| formula | space group | theory | Reuss bulk modulus at 300 K by PBEsol [GPa] | lab value |
|---|---|---|---|---|
| CaPt3O6 | Cmmm | PBEsol, Reuss's bound at 300 K | 194 | - |
| LiLaB₂O₅ | C222₁, orthorhombic | PBEsol, Reuss's bound at 300 K | 73 | - |
| AlCrO₃ | R3̄, rhombohedral | PBEsol, Reuss's bound at 300 K | 227 | - |
| Li4Br3Cl | I-42m | PBEsol, Reuss's bound at 300 K | 19.9 | - |
| LaTiSbO6 | P312 | PBEsol, Reuss's bound at 300 K | 132 | - |
| BaPbAu₄S₄ | C2, monoclinic | PBEsol, Reuss's bound at 300 K | 24 | - |
| NaNi2AlO6 | C2/m | PBEsol, Reuss's bound at 300 K | 46.2 | - |
| Ra2ZrTiO6 | Amm2 | PBEsol, Reuss's bound at 300 K | 124.9 | - |
| ScHfIr₈ | Amm2, orthorhombic | PBEsol, Reuss's bound at 300 K | 292 | - |
| LuPO₄ | I4₁/a, tetragonal | PBEsol, Reuss's bound at 300 K | 167 | LuPO4 (I41/amd): bulk modulus = 184 GPa (powder, high-pressure X-ray diffraction) |
| Sc₂Al | P6₃/mmc, hexagonal | PBEsol, Reuss's bound at 300 K | 71 | - |
| Cd₂(CN₂)F₂ | P2/m, monoclinic | PBEsol, Reuss's bound at 300 K | 29 | - |